Computed values

- Zr<sub>4</sub>VFe<sub>5</sub> (space group No. 123): r2SCAN states at the Fermi level per eV per atom of its element (Zr 4d) 0.37, states at the Fermi level per eV per atom of its element (V 3d) 0.38, states at the Fermi level per eV per atom of its element (Fe 3d) 0.57
- SiBr<sub>2</sub>F<sub>10</sub> (space group No. 14): r²SCAN+rVV10 electrons per atom (filled shells, Si 3p) 0.6, band centre from the valence band top (filled shells, Si 3p) -4.88 eV, electrons per atom (filled shells, Br 4p) 3.3, band centre from the valence band top (filled shells, Br 4p) -3.73 eV, electrons per atom (filled shells, F 2p) 5.5, band centre from the valence band top (filled shells, F 2p) -3.21 eV
- Y<sub>2</sub>CoNiSn<sub>4</sub> (space group No. 6): r2SCAN electrons per atom (filled shells, Y 4d) 2.1, band centre from the Fermi level (filled shells, Y 4d) -2.48 eV, electrons per atom (filled shells, Co 3d) 8.0, band centre from the Fermi level (filled shells, Co 3d) -1.93 eV, electrons per atom (filled shells, Ni 3d) 8.9, band centre from the Fermi level (filled shells, Ni 3d) -2.16 eV
- CaPt<sub>2</sub>In<sub>7</sub> (space group No. 139): r2SCAN formation energy -0.5 eV/atom
- Cl6CsNaSe (space group No. 149): r²SCAN+rVV10 calculated least direct gap 3.43 eV
- CsAgHBr<sub>3</sub> (space group No. 12): r²SCAN + SOC valence spin splitting 0.00 meV, valence spin splitting coefficient α 0.00 eV Å, conduction spin splitting 0.00 meV, conduction spin splitting coefficient α 0.00 eV Å
- Sc5CdZn4 (space group P4/mmm): r2SCAN field gradient Vzz (Cd) -2.42 ×10²¹ V/m², field gradient's asymmetry (Cd) 0.00
- zirconium disulphide (space group No. 186): r²SCAN+rVV10 bulk modulus 37 GPa [measured: ZrS2 (P-3m1): bulk modulus 32.7 GPa (powder, synchrotron XRD without pressure medium)]
- C<sub>17</sub>H<sub>13</sub>NOS<sub>2</sub> (space group No. 2): r²SCAN+rVV10 shifted to the HSE06 gap calculated onset above band gap 0.14 eV, onset of direct absorption at 10 per μm 2.65 eV, direct absorption at 589 nm 0.00 per μm, efficiency of an ideal solar cell 0.5 μm thick by direct absorption 9.4 %
- NaPb2ICl4 (space group C2/m): r²SCAN+rVV10 nearest neighbours (Na–Cl) 2.85 Å, nearest neighbours (Pb–Cl) 2.85 Å, nearest neighbours (Pb–I) 3.33 Å
- C<sub>14</sub>H<sub>8</sub>Ag<sub>2</sub>N<sub>8</sub> (space group No. 2): r²SCAN+rVV10 shifted to the HSE06 gap onset of direct absorption at 1 per μm 3.15 eV, calculated onset above band gap 0.19 eV, onset of direct absorption at 10 per μm 4.35 eV, direct absorption at 589 nm 0.00 per μm, efficiency of an ideal solar cell 0.5 μm thick by direct absorption 3.2 %
- ZrV<sub>2</sub> (space group No. 194): r2SCAN unscreened plasma energy of free electrons 2.95 eV, least unscreened plasma energy over polarisations 2.58 eV, lowest plasmon 9.68 eV, plasmonic quality −ε1/ε2 at 633 nm 0.10, sunlight absorbed by an opaque piece 37 %, daylight through a 10 nm film 15 %
- C<sub>8</sub>H<sub>16</sub>FeN<sub>4</sub>Na<sub>2</sub>O<sub>4</sub>S<sub>2</sub> (space group No. 14): r²SCAN+rVV10 energy above hull 220 meV/atom, cohesive energy 4.27 eV/atom, density 1.79 g/cm³
- Rb2SrZn2Se4 (space group C2/m): r²SCAN+rVV10 formation energy -1.4 eV/atom
- YMg<sub>4</sub>Rh<sub>2</sub> (space group No. 136): r2SCAN nearest neighbours (Mg–Rh) 2.67 Å, nearest neighbours (Y–Rh) 2.91 Å
- Y<sub>4</sub>AgAu<sub>2</sub> (space group No. 166): r2SCAN interband ε2 (3 eV) 5.3, interband ε2 (5 eV) 6.3